Calculated properties

formula, space group, case, theory, remark, average volume per atom [Å3/atom], lab value
Tl2VSCl5, I4mm, +3% biaxial strain in the (001) plane, HSE06, -, 27, -
Br, Fmmm, -, PET-MAD-S 1.6+D3(BJ) (machine-learned potential), doubtful: it relaxed to a cell whose proportions differ from the given one's by over 8%, 34, "Br (Cmce): volume = 32.25 Å³/atom (80 K, diffraction)"
CsKGe₂As₂, P3m1, -, LDA, -, 27, -
Cu₂CrS₄, I4̄2m, -, rev-vdW-DF2, -, 19, -
ScFeSb, P6₃mc, "collinear AFM, moments changing sign from one (0001) plane to the next", PBEsol, -, 17, -
Ag2ZnSiSSe3, Cm, -2.4% biaxial strain in the (001) plane, PET-OMAD-S (machine-learned potential), -, 22, -
La2YBiSb, Pmc21, -, PBEsol, -, 31, -
Zr₃GeO₈, I4̄2m, under uniaxial strain of -1.6% in the [001] direction, PBEsol, -, 11, unstrained Zr3GeO8 (I-42m): volume = 10.91 Å³/atom (diffraction)
MoW2Se3Te3, P3m1, at 4 GPa, rev-vdW-DF2, -, 21, -
MnAl, Pm3̄m, -, PBEsol, -, 12, -
KHCl₂, R3̄m, -, r²SCAN, -, 31, -
WMoGeSi₃, P4mm, +1.5% isotropic strain within the (001) plane, PET-MAD-S 1.6 (machine-learned potential), -, 14, -
Sr₄PbO₅, I4/mmm, -, PBEsol, -, 17, -
Ga₈P₄As₃Sb, P3m1, -, r²SCAN, -, 22, -
CuGeF₆, P3, -, SevenNet-0 (machine-learned potential), -, 13, -
CdMg₂Zn₂SeTe₄, Cm, -, PET-OMat-S+D3(BJ) (machine-learned potential), -, 30, -
Na₂LiGaF₆, Fm3̄m, -, HSE06, -, 11, -
NiTa₂O₆, P4̄2₁m, -, PBEsol, -, 11, NiTa2O6 (P42/mnm): volume = 11.33 Å³/atom (diffraction)
InGaB4As6, Cm, -2% uniaxial strain along [001], r²SCAN, -, 17, -
LaCo, P6₃/mmc, -0.5% isotropic strain within the (0001) plane, LDA, -, 21, -
ZrTaS2Te2, P3m1, -, rev-vdW-DF2, -, 24, -
Rb₂HgF₆, Fm3̄m, -, MS0, -, 18, -
Nb₃MoAs₆, Cm, 3 GPa, PBEsol, -, 18, -
FePtPdNi, Pmm2, -2.4% isotropic strain within the (100) plane, EAM (force field), -, 13, -
LaYO3, R-3, R-3 order with 56% unlike pairs, HSE06, -, 16, -
AgSnSb, P3m1, -, PBEsol, -, 24, -
AgAuNiSn, P3m1, -, HISS+SOC, -, 17, -
Ta₂Ni₅Pd₅, Pmmm, under uniaxial strain of -2% in the [010] direction, PBEsol, -, 13, -
SnGeSe₂, C2/m, under uniaxial strain of +2% in the [0001] direction, PET-MAD-S 1.6 (machine-learned potential), -, 25, -
ZrTiVN₃, P3̄m1, ordered P3̄m1 structure with 33% unlike-atom pairs, SevenNet-0 (machine-learned potential), -, 10, -
WMo₃N₄, C2/m, under uniaxial strain of +1% in the [001] direction, SevenNet-0 (machine-learned potential), -, 10, -
ZnGaAsS, R3m, -, r²SCAN, -, 21, -